Computed values

Pb3HfTi2O9 (P4/mmm, No. 123) by DFT (PBEsol) → volume 12.7 Å³/atom
LiPbSi (P63/mmc, No. 194) by LAK (remark: doubtful: it includes the strain energy of another functional's geometry) → E_f 0.33 eV per atom
Sc2In3AlN6 (P2/m, No. 10) by SevenNet-l3i5 (machine-learned potential) (remark: without LO-TO splitting) → highest phonon wavenumber at q = 0 (without LO–TO splitting) 622 cm⁻¹
Zn6S5Se (P3m1, No. 156) by PW91 → calculated energy gap 1.74 eV
BaPbSn2O6 (Amm2, No. 38), (100) plane strained biaxially by -3% by HSE06@PBE → calculated energy gap 3.03 eV
Nb3WS4Se4, ultrathin sheet, +3% in-plane uniaxial strain perpendicular to the shortest lattice vector, other dimensions fixed by DFT-LDA → electronic DOS in a window of about ±0.2 eV centered on the Fermi energy 0.641 states/eV per atom, strain energy per atom 8.937 meV per atom, σ2D (uniaxial, tensile positive) 3.189 N/m
Ga4AlPAs4 (I-4m2) by r2SCAN+D3(BJ) → calculated energy gap 1.51 eV
SnGe (P63mc), -1.6% uniaxial strain along [11-20] by PET-OMat-S (machine-learned potential) → minimum optical phonon frequency ω_min at the Γ point (imaginary modes negative) 33.54 cm⁻¹
MnFeNi (Cm) by MEAM (force field) → compression modulus 164 GPa
CaCu5 (P6/mmm, No. 191), (0001) plane strained biaxially by +1.5% by DFT-LDA → electronic DOS in a window of about ±0.2 eV centered on the Fermi energy 0.419 states/eV per atom
SRO (Cmcm, No. 63), at 20 GPa by DFT (PBEsol) (remark: doubtful: the k-mesh, or the interpolation on it, may be too coarse) → DOS at EF 0.370 states/eV per atom
TaVC2 (P-6m2, No. 187) by DFT (PBE) → electronic DOS in a window of about ±0.2 eV centered on the Fermi energy 0.572 states/eV per atom, average electron speed at the Fermi level 4.435 10⁵ m/s
HfTiV2O8 (Cm, No. 8), +2.4% biaxial strain in (010), no Poisson relaxation by DFT (PBEsol) → mean nearest-neighbour (NN) spacing 1.863 Å, shortest bond length from Hf to its first coordination sphere 2.006 Å, distance from Hf to its farthest first-shell neighbor 2.152 Å
Sn2VSe6, ultrathin sheet, +3% in-plane biaxial strain by DFT-LDA → electronic DOS in a window of about ±0.2 eV centered on the Fermi energy 0.540 states/eV per atom, degree of spin polarisation around EF 52.99 %, max. atomic spin moment ms 0.836 μB
GaAl2P3 (I-4m2, No. 119), (100) plane strained biaxially by +1% by rSCAN → directionally averaged hole effective mass (harmonic mean) 0.327 mₑ, strain energy per atom 2.336 meV per atom, average in-plane stress (tensile positive) 1.896 GPa
HfNbSi2 (R-3m) by r2SCAN meta-GGA → mass per unit volume 7.591 g/cm3, mean nearest-neighbour (NN) spacing 2.599 Å, lattice parameter along the a axis 3.679 Å, lattice constant c 18.34 Å, avg. NN distance at the Nb site (6 neighbors) 2.581 Å
Hf2ZrCN2 (C2, No. 5), Imm2-type ordering by DFT (PBEsol) (remark: doubtful: it includes the strain energy of another functional's geometry) → total energy with respect to the C2-ordered phase 0.448 meV per atom
GaAl2 (I4/mmm, No. 139), at 5 GPa by DFT (PBEsol) → calculated energy gap 0.00 eV
SrCd2P2 (P-3m1), at 6 GPa by DFT (PBEsol) → calculated energy gap 1.06 eV [measured: SrCd2P2 (P-3m1): band gap 1.29 eV (a direct gap, at 298 K, by photoluminescence, on a powder)]
Pb3Hg3STe5 (Pmmm, No. 47) by SevenNet-0 (machine-learned potential) → volume 31.3 Å³/atom
InGa (C2/m, No. 12) by WC → electronic DOS in a window of about ±0.2 eV centered on the Fermi energy 0.407 states/eV per atom, average electron speed at the Fermi level 13.89 10⁵ m/s
RuCo2Si6 (P-3m1, No. 164) by PET-OMat-S (machine-learned potential) → elastic stiffness c44 66.40 GPa, Poisson's ratio from the Hill-averaged bulk and shear moduli 0.345, polycrystalline longitudinal sound velocity 6.529 km s⁻¹, transverse wave speed cT in a polycrystalline solid 3.176 km s⁻¹, θD^el 444.7 K
WMoCo6 (P-6m2, No. 187), (0001) plane strained biaxially by -0.5% by EAM (force field) → strain energy per atom 0.696 meV per atom, average in-plane stress (tensile positive) -1.874 GPa
Mg3SeTe2 (Imm2, No. 44), uniaxial strain ∥ [100]: -1.5% by DFT (PBEsol) → minimum optical phonon frequency ω_min at the Γ point (imaginary modes negative) 47.53 cm⁻¹, mean clamped-ion dielectric constant 5.391
HfPd4AuZn2 (R-3m, No. 166) by DFT (PBE) → mass per unit volume 12.00 g/cm3, mean nearest-neighbour (NN) spacing 2.705 Å, lattice parameter along the a axis 4.492 Å, lattice constant c 22.14 Å, avg. NN distance at the Hf site (8 neighbors) 2.720 Å
B2 NiGa (Pm-3m, No. 221), (110) plane strained biaxially by -1% by DFT-LDA → calculated energy gap 0.00 eV
Cs2LiYF6 (Fm-3m, No. 225) by DFT-LDA → minimum optical phonon frequency ω_min at the Γ point (imaginary modes negative) 86.61 cm⁻¹, mean clamped-ion dielectric constant 2.568, directionally averaged long-wavelength refractive index 1.602, linear birefringence (e-ray index minus o-ray index) 0.000
CdNi7O8 (Amm2, No. 38) by r2SCAN meta-GGA → max. atomic spin moment ms 1.680 μB
KMoTl2F6 (Fm-3m, No. 225) by DFT (PBE) → calculated energy gap 0.50 eV
LiScAs2O7 (C2, No. 5), uniaxially strained by +2.4% along [100], zero transverse strain by DFT (PBE) → effective mass of electrons 0.57 mₑ
Rb2Hf2O5 (P4/mmm, No. 123) by DFT (PBEsol) → mass per unit volume 6.962 g/cm3, mean nearest-neighbour (NN) spacing 2.211 Å, lattice parameter along the a axis 4.021 Å, lattice constant c 8.966 Å, avg. NN distance at the Hf site (5 neighbors) 2.037 Å
Li2SrTa2O7 (I4/mmm, No. 139) by r2SCAN meta-GGA → minimum optical phonon frequency ω_min at the Γ point (imaginary modes negative) 73.12 cm⁻¹